First-principles data

At the DFT (r2SCAN) level, MgCdSSe (No. 26) shows an a-axis lattice constant of 4.200 Å, a b-axis length of 7.227 Å, a lattice constant c of 6.776 Å, a density of 4.001 g/cc and a mean nearest-neighbour distance of 2.505 Å.
According to r²SCAN+rVV10, NiFBr (P21/m) has an a-axis lattice constant of 5.603 Å, a b-axis length of 3.394 Å, a lattice constant c of 5.996 Å, a density of 4.851 g/cc, a mean nearest-neighbour distance of 2.157 Å and a mean bond length at the Ni site for 3-fold coordination of 2.061 Å.
At the r²SCAN+D3(BJ) level, δ-GaSe (P63mc) shows an a-axis lattice constant of 3.755 Å, a lattice constant c of 32.19 Å, a density of 5.027 g/cc, a mean nearest-neighbour distance of 2.443 Å, a shortest bond length from Ga to its first coordination sphere of 2.430 Å and a d_max from Ga to its first coordination shell of 2.456 Å. When GaSe (P63mc) is measured, a = 3.755, c = 31.99 Å (4-layer polytype, crystal structure determination). When GaSe (hexagonal) is measured, the density is 5.03 g/cm³ (300 K).
According to hybrid DFT (HSE06), ZnWO4 (P2/c) (-1% uniaxial strain along [010]) has an a-axis lattice constant of 4.709 Å, a b-axis length of 5.693 Å, a lattice constant c of 4.923 Å, a density of 7.883 g/cc, a mean nearest-neighbour distance of 1.862 Å and a shortest bond length from O to its first coordination sphere of 1.778 Å. Experimentally, ZnWO4 (P2/c) has a = 4.689 Å (single crystal, 293 K, single-crystal X-ray diffraction, on the paper's own axes). Experimentally, unstrained ZnWO4 (P2/c) has a density of 7.87 g/cm³.
At the DFT (r2SCAN) level, Sc2ZnO4 (No. 160) shows an a-axis lattice constant of 3.371 Å, a lattice constant c of 26.07 Å, a density of 4.257 g/cc, a mean nearest-neighbour distance of 2.013 Å, a shortest bond length from O to its first coordination sphere of 1.946 Å and a d_max from O to its first coordination shell of 2.181 Å.
At the DFT (r2SCAN) level, MgZrNi2 (Fm-3m) shows an a-axis lattice constant of 6.208 Å, a density of 6.465 g/cc and a mean nearest-neighbour distance of 2.688 Å.
According to DFT (r2SCAN), HfZrPt2Ga4 (No. 38) (at 4 GPa) has an a-axis lattice constant of 6.341 Å, a b-axis length of 4.205 Å, a lattice constant c of 9.765 Å, a density of 11.97 g/cc, a mean nearest-neighbour distance of 2.576 Å and a shortest bond length from Zr to its first coordination sphere of 2.797 Å.
At the DFT (r2SCAN) level, TaRu2In (No. 123) shows an a-axis lattice constant of 3.184 Å, a lattice constant c of 6.347 Å, a density of 12.85 g/cc, a mean nearest-neighbour distance of 2.725 Å and a mean bond length at the Ta site for 8-fold coordination of 2.694 Å.
At the DFT (r2SCAN) level, In4Ga3P3As4 (R3m) shows an a-axis lattice constant of 4.123 Å, a lattice constant c of 70.96 Å, a density of 5.061 g/cc and a mean nearest-neighbour distance of 2.481 Å.
According to r²SCAN+rVV10, Zr2SSe2Te (No. 156) has an a-axis lattice constant of 3.803 Å, a lattice constant c of 12.55 Å, a density of 5.281 g/cc and a mean nearest-neighbour distance of 2.684 Å.
According to DFT (r2SCAN), RuPd2NiGe2 (No. 115) (+1% uniaxial strain along [001]) has an a-axis lattice constant of 3.661 Å, a lattice constant c of 6.454 Å, a density of 9.942 g/cc, a mean nearest-neighbour distance of 2.436 Å, a shortest bond length from Ru to its first coordination sphere of 2.425 Å and a d_max from Ru to its first coordination shell of 2.589 Å.
According to DFT (r2SCAN), Ag4TeS7 (P1) has an a-axis lattice constant of 6.499 Å, a b-axis length of 6.597 Å, a lattice constant c of 7.908 Å, a density of 4.777 g/cc, a mean nearest-neighbour distance of 2.316 Å and a shortest bond length from Te to its first coordination sphere of 2.341 Å.
According to DFT (r2SCAN), K2PtS2 (Cmc21) (at 3 GPa) has an a-axis lattice constant of 3.586 Å, a b-axis length of 11.26 Å, a lattice constant c of 11.51 Å, a density of 4.822 g/cc, a mean nearest-neighbour distance of 2.649 Å and a shortest bond length from K to its first coordination sphere of 3.025 Å.
According to DFT (r2SCAN), Al5AsSb4 (No. 44) (at 1 GPa) has an a-axis lattice constant of 4.279 Å, a b-axis length of 21.40 Å, a lattice constant c of 6.037 Å, a density of 4.185 g/cc, a mean nearest-neighbour distance of 2.580 Å and a shortest bond length from Sb to its first coordination sphere of 2.643 Å.
According to DFT (r2SCAN), Bi12SnO20 (No. 197) (-1.2% uniaxial strain along [111]) has an a-axis lattice constant of 10.25 Å, a density of 9.100 g/cc, a mean nearest-neighbour distance of 2.077 Å, a shortest bond length from O to its first coordination sphere of 1.962 Å, a d_max from O to its first coordination shell of 2.240 Å and an average transverse strain of 0.385 %.
At the DFT (r2SCAN) level, BaHBr2 (No. 10) shows an a-axis lattice constant of 5.462 Å, a b-axis length of 5.502 Å, a lattice constant c of 7.765 Å, a density of 4.244 g/cc, a mean nearest-neighbour distance of 2.577 Å and a β angle of the conventional unit cell of 90.62 °.
At the r²SCAN+rVV10 level, tin dibromide (No. 12) (at 2 GPa) shows an a-axis lattice constant of 12.69 Å, a b-axis length of 4.221 Å, a lattice constant c of 9.752 Å, a density of 5.319 g/cc, a mean nearest-neighbour distance of 2.869 Å and a shortest bond length from Sn to its first coordination sphere of 2.797 Å. Experimentally, SnBr2 (Pnma) at ambient pressure has a density of 4.923 g/cm³.
At the DFT (r2SCAN) level, Be3HgTe4 (No. 215) shows an a-axis lattice constant of 5.895 Å, a density of 5.982 g/cc, a mean nearest-neighbour distance of 2.526 Å and a mean bond length at the Be site for 4-fold coordination of 2.494 Å.
According to DFT (r2SCAN), Ag3PS4 (Pmn21) (+1% biaxial strain in the (100) plane) has an a-axis lattice constant of 7.551 Å, a b-axis length of 6.979 Å, a lattice constant c of 6.575 Å, a density of 4.628 g/cc, a mean nearest-neighbour distance of 2.240 Å and a shortest bond length from S to its first coordination sphere of 2.049 Å. Experiment gives Ag3PS4 (Pmn21) a = 7.647, b = 6.858, c = 6.506 Å (diffraction, on the paper's own axes).
At the DFT (r2SCAN) level, SrAuO2 (C2/m) shows an a-axis lattice constant of 7.088 Å, a b-axis length of 9.854 Å, a lattice constant c of 3.624 Å, a density of 8.308 g/cc, a mean nearest-neighbour distance of 2.161 Å and a β angle of the conventional unit cell of 90.07 °.
According to hybrid DFT (HSE06), KRhSe2 (No. 160) (+3% biaxial strain in the (0001) plane) has an a-axis lattice constant of 3.934 Å, a lattice constant c of 21.23 Å, a density of 5.250 g/cc, a mean nearest-neighbour distance of 2.726 Å, a shortest bond length from Se to its first coordination sphere of 2.548 Å and a d_max from Se to its first coordination shell of 2.554 Å.
According to DFT (r2SCAN), antifluorite Na2Se (Fm-3m) has an a-axis lattice constant of 6.763 Å, a density of 2.683 g/cc, a mean nearest-neighbour distance of 2.928 Å and a mean bond length at the Se site for 8-fold coordination of 2.928 Å. Experimentally, it has a = 6.81 Å (fluorite, X-ray diffraction) and a density of 2.625 g/cm³ (283 K).
At the DFT (r2SCAN) level, wurtzite CdS (P63mc) (-1% uniaxial strain along [0001]) shows an a-axis lattice constant of 4.178 Å, a lattice constant c of 6.698 Å, a density of 4.739 g/cc, a mean nearest-neighbour distance of 2.542 Å, a shortest bond length from S to its first coordination sphere of 2.542 Å and a d_max from S to its first coordination shell of 2.546 Å. Experiment gives unstrained CdS (greenockite, hexagonal, P63mc) a density of 4.82 g/cm³. Experiment gives unstrained CdS (hexagonal, P63mc) a = 4.135, c = 6.749 Å.
According to DFT (r2SCAN), rutile vanadium(IV) oxide has an a-axis lattice constant of 4.540 Å, a lattice constant c of 2.831 Å, a density of 4.722 g/cc and a mean nearest-neighbour distance of 1.910 Å. Experiment gives it a = 4.54 Å (rutile, X-ray diffraction) and a density of 4.65 g/cm³ (tetragonal, theoretical density).
At the hybrid DFT (HSE06) level, La3LuO6 (P3m1) (at 15 GPa) shows an a-axis lattice constant of 3.776 Å, a lattice constant c of 11.33 Å, a density of 8.163 g/cc, a mean nearest-neighbour distance of 2.295 Å, a shortest bond length from Lu to its first coordination sphere of 2.112 Å and a d_max from Lu to its first coordination shell of 2.220 Å.
At the hybrid DFT (HSE06) level, Sr5MgS6 (C2/m) (-2.4% uniaxial strain along [010]) shows an a-axis lattice constant of 7.281 Å, a b-axis length of 12.25 Å, a lattice constant c of 7.270 Å, a density of 3.550 g/cc, a mean nearest-neighbour distance of 2.855 Å and a shortest bond length from Mg to its first coordination sphere of 2.787 Å.
According to DFT (r2SCAN), Ba2CdTeO6 (R-3) (+1.2% biaxial strain in the (0001) plane) has an a-axis lattice constant of 5.997 Å, a lattice constant c of 14.33 Å, a density of 6.814 g/cc, a mean nearest-neighbour distance of 2.153 Å, a shortest bond length from Ba to its first coordination sphere of 2.840 Å and a d_max from Ba to its first coordination shell of 3.168 Å.
At the DFT (r2SCAN) level, Sr2AsCl (R-3m) shows an a-axis lattice constant of 4.513 Å, a lattice constant c of 21.29 Å, a density of 3.789 g/cc, a mean nearest-neighbour distance of 3.104 Å, a shortest bond length from Sr to its first coordination sphere of 3.051 Å and a d_max from Sr to its first coordination shell of 3.261 Å.
At the DFT (r2SCAN) level, BaSr2ZnSi2O8 (No. 164) (-0.75% biaxial strain in the (11-20) plane) shows an a-axis lattice constant of 5.484 Å, a lattice constant c of 6.977 Å, a density of 5.104 g/cc, a mean nearest-neighbour distance of 1.844 Å, a shortest bond length from O to its first coordination sphere of 1.597 Å and a d_max from O to its first coordination shell of 1.642 Å.
According to DFT (r2SCAN), dolomite-type BaB2SnO6 (-1% biaxial strain in the (0001) plane) has an a-axis lattice constant of 4.989 Å, a lattice constant c of 17.89 Å, a density of 4.826 g/cc, a mean nearest-neighbour distance of 1.574 Å, a shortest bond length from Sn to its first coordination sphere of 2.048 Å and a d_max from Sn to its first coordination shell of 2.048 Å.
At the DFT (r2SCAN) level, β-NaFeO2-type magnesium silicon nitride (+1.5% biaxial strain in the (100) plane) shows an a-axis lattice constant of 5.220 Å, a b-axis length of 6.550 Å, a lattice constant c of 5.060 Å, a density of 3.087 g/cc, a mean nearest-neighbour distance of 1.832 Å and a shortest bond length from Mg to its first coordination sphere of 2.081 Å. Measurements on MgSiN2 (Pna21) find a = 5.282, b = 6.459, c = 4.986 Å (293 K, powder XRD, on the paper's own axes). Measurements on unstrained MgSiN2 (Pna21) find a density of 3140 kg/m³ (ceramic, 300 K).
According to r²SCAN+rVV10, TiMoS2Te2 (No. 187) has an a-axis lattice constant of 3.438 Å, a lattice constant c of 13.03 Å, a density of 5.768 g/cc and a mean nearest-neighbour distance of 2.589 Å.